First-principles data

At the r2SCAN+U level, FeTiSiO5 (space group C2/c) shows a volume of 11.4 Å³ per atom.
According to r2SCANh, triclinic Li<sub>4</sub>WO<sub>5</sub> (space group P-1) has a formation energy of -2.39 eV per atom.
According to PBE, cubic CaPtTe (space group F-43m) has a volume of 24.9 Å³ per atom.
According to r2SCAN+rVV10, Ca2ZrTe4 (space group Cmmm) has a magnetic moment of 0.00 μB per atom.
At the r2SCAN+U+rVV10 level, ZnFeInO4 (space group P2/m) shows a gain of a spin spiral over the lowest collinear order of 0.0 meV per magnetic atom, a share of a twist's cost that competing couplings take away of 0.0 %, an angle from collinear of the spiral's nearest spins that turn of 0.00 ° and a twist of the spin spiral of 0 ° per nm.
Experimentally, CaGa2Se4 (BaIn2Se4 type, Fddd) has a density of 4.68 g/cm³ (directly measured density). According to r2SCAN+rVV10, tetragonal CaGa<sub>2</sub>Se<sub>4</sub> (space group I-4) has a density of 4.54 g/cm³, an energy above competing phases of 53 meV/atom and a cohesive energy of 3.85 eV/atom.
In the lab, ZrO2 (α, P21/c) shows a formation enthalpy of -1097.5 kJ/mol, or -3.7915 eV/atom (298 K). According to PBE, orthorhombic-II ZrO<sub>2</sub> has a formation energy of -3.30 eV per atom.
According to r²SCAN, Rb2SrHfO4 (space group P2/c) has a calculated band gap of 4.10 eV.
At the r2SCAN+U+rVV10 level, orthorhombic Fe<sub>3</sub>S<sub>2</sub>Br<sub>5</sub> (space group Imm2) shows a density of 3.46 g/cm³ and an energy above competing phases of 236 meV/atom.
According to r²SCAN, trigonal NiCoTe<sub>2</sub> (space group P-3m1) has a density of 8.32 g/cm³, an energy above competing phases of 114 meV/atom, a cohesive energy of 3.55 eV/atom and a states at Fermi level of 0.74 per eV per atom.
According to r²SCAN, TlAuS2 (space group P4bm) has a volume of 25.4 Å³ per atom.
According to r2SCAN+rVV10, hexagonal SrHgCdF<sub>6</sub> (space group P-6) has a formation energy of -2.81 eV per atom.
Experiment gives LaTe (Fm-3m) a formation enthalpy of -279.2 kJ/mol (298 K, Knudsen effusion mass spectrometry). At the r2SCAN+rVV10 level, cubic LaTe (space group Pm-3m) shows a formation energy of -1.73 eV per atom.
Measurements on TaN (hexagonal, P-62m) find a density of 14.1 g/cm³ (directly measured, not X-ray density) and a cohesive energy of 7.8 eV per atom (atomization enthalpy at 298 K, thermochemical cycle). According to r²SCAN, θ-TaN (space group P-6m2) has a density of 15.03 g/cm³, an energy above competing phases of 22 meV/atom, a cohesive energy of 7.71 eV/atom and a states at Fermi level of 0.03 per eV per atom.
According to r2SCAN+rVV10, tetragonal CaIBr (space group I4/m) has a formation energy of -2.05 eV per atom.
At the r2SCAN+rVV10 level, Pd2HgSb2 (space group P3m1) (no spin) shows a volume of 21.4 Å³ per atom.
At the r²SCAN level, rhombohedral RbLaO<sub>2</sub> (space group R-3m) shows a density of 5.38 g/cm³, an energy above competing phases of -102 meV/atom and a cohesive energy of 5.42 eV/atom.
According to r²SCAN, monoclinic CuWO<sub>3</sub>F<sub>2</sub> (space group P2<sub>1</sub>/m) has a calculated least direct gap of 1.94 eV.
According to r²SCAN, hexagonal SrPtSb (space group P6<sub>3</sub>/mmc) has a volume of 27.2 Å³ per atom.
At the HSE06 level, monoclinic CsBi<sub>2</sub>GaO<sub>5</sub> (space group C2/m) shows a calculated least direct gap of 3.38 eV.
According to r2SCAN+rVV10, Bi4Th3O11I2 (space group Cm) has a formation energy of -2.54 eV per atom.
According to r²SCAN, Tb2SnS5 (space group Pbam) (remark: 4f levels left out) has a calculated least direct gap of 0.50 eV.
According to r2SCAN+rVV10, hexagonal Rb<sub>2</sub>S (space group P-62m) has a bulk modulus of 21 GPa.
At the r²SCAN level, tetragonal Tl<sub>2</sub>PtI<sub>4</sub> (space group P4/mmm) shows a magnetic moment of 0.00 μB per atom.
According to r²SCAN, tetragonal KMnBr<sub>4</sub> (space group I4<sub>1</sub>/a) has a magnetic moment of 0.00 μB per atom.
At the HSE06 level, monoclinic Na<sub>3</sub>AlF<sub>6</sub> (space group P2<sub>1</sub>/c) shows a calculated band gap of 9.18 eV.
According to r²SCAN, Sr2YNbO6 (space group I4mm) has a density of 5.14 g/cm³, an energy above competing phases of 64 meV/atom and a cohesive energy of 6.44 eV/atom.
At the r²SCAN level, Rb2SiTe2S (space group C2/m) shows a magnetic moment of 0.00 μB per atom.
According to r2SCAN+rVV10, Cd2Mn3O8 (space group C2/m) has a calculated band gap of 1.87 eV.
According to PBEsol, hexagonal NbMo<sub>3</sub>Co<sub>3</sub> (space group P-6m2) has a formation energy of -0.08 eV per atom.
According to r²SCAN, orthorhombic Eu<sub>4</sub>RhPt<sub>3</sub> (space group Pmm2) has a magnetic moment of 3.37 μB per atom.
In experiments on LuOBr (P4/nmm), the volume is 19.73 Å³/atom (293 K, diffraction). At the r2SCAN+rVV10 level, rhombohedral LuOBr (space group R-3m) shows a volume of 19.6 Å³ per atom.